Simulation summary

compound	space group	system	method	remark	result	experimental value
Sr2PrSbO6	P21/c	-	DFT (PBEsol)	-	unit cell dimension a 5.849 Å; lattice constant b 5.974 Å; unit-cell parameter c 10.16 Å	a = 5.879 Å (powder X-ray diffraction, on the paper's own axes)
HfZrGa2	I-4m2, tetragonal	-	DFT (r2SCAN)	-	unit cell dimension a 3.851 Å; unit-cell parameter c 20.30 Å; density ρ 9.027 g/cm³; mean distance to the closest neighbouring atom 2.653 Å; minimum distance between any two atoms 2.520 Å	-
In4P2AsSb	P-4m2	Si substituting for Sb, 1 in 4	DFT (r2SCAN)	-	unit cell dimension a 4.282 Å; unit-cell parameter c 12.29 Å; average bond length at the dopant site (4 nearest neighbors) 2.595 Å; lattice volume change on a per-atom basis -1.601 %	-
Ti5Si3	P63/mcm	Cu substituting for Si, 8.33% Cu	DFT (r2SCAN)	-	unit cell dimension a 7.439 Å; unit-cell parameter c 5.124 Å; average bond length at the dopant site (11 nearest neighbors) 2.713 Å; lattice volume change on a per-atom basis -0.012 %	-
Zr5GeSb3	P63/mcm, hexagonal	germanium-site aluminum, 1 out of 4	DFT (r2SCAN)	-	unit cell dimension a 8.677 Å; unit-cell parameter c 5.851 Å; average bond length at the dopant site (8 nearest neighbors) 2.783 Å; lattice volume change on a per-atom basis -0.007 %	-
SrRh5P2	Immm	-	DFT (r2SCAN)	-	unit cell dimension a 3.901 Å; lattice constant b 6.731 Å; unit-cell parameter c 9.618 Å; density ρ 8.732 g/cm³; mean distance to the closest neighbouring atom 2.390 Å; average distance between each Rh atom and its closest neighbour 2.284 Å	-
CsHSe	-	(100) thin film, thickness t ≈ 10 Å (ordered-cell indices)	DFT (PBEsol)	-	unit cell dimension a 5.553 Å; lattice constant b 7.384 Å; vertical height h between the lowest and highest atoms 6.840 Å	-
MgSc2Pd4Sn	R-3m	-	DFT (r2SCAN)	-	unit cell dimension a 4.583 Å; unit-cell parameter c 22.62 Å; density ρ 7.975 g/cm³; mean distance to the closest neighbouring atom 2.782 Å; minimum distance between any two atoms 2.769 Å	-
Zn2SeTe	P1, triclinic	selenium-site arsenic (site 1 of 2), 1 out of 8	DFT (r2SCAN)	-	unit cell dimension a 4.150 Å; lattice constant b 7.208 Å; unit-cell parameter c 7.222 Å; average bond length at the dopant site (4 nearest neighbors) 2.396 Å; lattice volume change on a per-atom basis -0.285 %	-
wolframite-type NiMoO4	-	molybdenum-site gold, 1 out of 4	DFT (r2SCAN)	not the ground state	unit cell dimension a 4.513 Å; lattice constant b 5.597 Å; unit-cell parameter c 4.929 Å; average bond length at the dopant site (6 nearest neighbors) 2.018 Å; lattice volume change on a per-atom basis -1.073 %	-
Zr3Ti3Sn2Si	P-62m	Mo substituting for Zr, 1 in 9	DFT (r2SCAN)	-	unit cell dimension a 7.276 Å; unit-cell parameter c 3.831 Å; average bond length at the dopant site (11 nearest neighbors) 3.028 Å; lattice volume change on a per-atom basis -1.788 %	-
V6PtGa	Pm-3, cubic	gallium-site aluminum, 1 out of 4	DFT (r2SCAN)	-	unit cell dimension a 4.771 Å; average bond length at the dopant site (12 nearest neighbors) 2.666 Å; lattice volume change on a per-atom basis 0.135 %	-